formula  space group  case  functional  remark  result  observed
AgNi3InBi  P-6m2  -  PBE  -  density of states within about 0.2 eV of the Fermi level 0.575 states/eV per atom  -
Pb2Y2O7  Fd-3m  -  SevenNet-0 (machine-learned potential)  -  volume 14 Å³ per atom  -
39R-SiC  R3m  -  GFN1-xTB (tight binding)  -  computed band gap 2.2 eV  SiC (6H): band gap = 3.0 eV (indirect, approximate)
TiCoPSb  P3m1  under 2 GPa  rSCAN  -  density of states within about 0.2 eV of the Fermi level 0.773 states/eV per atom; mean Fermi velocity 2.756 10⁵ m/s  -
CuNiCo  P3m1  -  PBEsol  -  volume 11 Å³ per atom  -
MoGeO4  I-4m2  under 6 GPa  AM05  without LO-TO splitting  highest zone-center phonon frequency 740 cm⁻¹  -
Hf2W2C3  R-3m  +1% uniaxial strain along [0001]  PET-OMat-S (machine-learned potential)  -  energy relative to the unstrained cell 1.119 meV/atom; uniaxial stress, positive in tension 2.895 GPa  -
TiWC  Pna21  +1.5% (001) biaxial strain  MACE-MPA-0 (machine-learned potential)  -  volume 13 Å³ per atom  -
yttrium niobate  I-4m2  under 8 GPa  PBEsol  -  computed smallest direct gap 2.448 eV  YNbO4 (C2/c) at ambient pressure: optical gap = 4.4 eV (luminescence excitation spectrum)
LiPN2  I-42d  -0.5% biaxial strain in the (001) plane  PBE  -  volume 9 Å³ per atom  unstrained LiPN2 (I-42d): volume = 9.31 Å³/atom (diffraction)
Y2Sc3N5  I4/mmm  -  BLYP  doubtful: so small a gap may close between the k-points  computed band gap 0.1 eV  -
InGaPAs  Cm  +1.5% uniaxial strain along [010]  PBE0@PBE  -  computed smallest direct gap 1.758 eV  -
Al2NP  R3m  -  PBEsol  -  formation energy -0.7 eV per atom  -
SnCdF6  R-3  -  PBE  -  computed smallest direct gap 3.911 eV  -
ilmenite magnesium metastannate  -  -  PBEsol  doubtful  hole mass (harmonic mean over directions) 1.831 m_e  -
kesterite-type CZTSe  -  +2.4% (001) biaxial strain  PBE+D3(BJ)  -  volume 24 Å³ per atom  unstrained Cu2ZnSnSe4 (I-42m): volume = 22.93 Å³/atom (diffraction)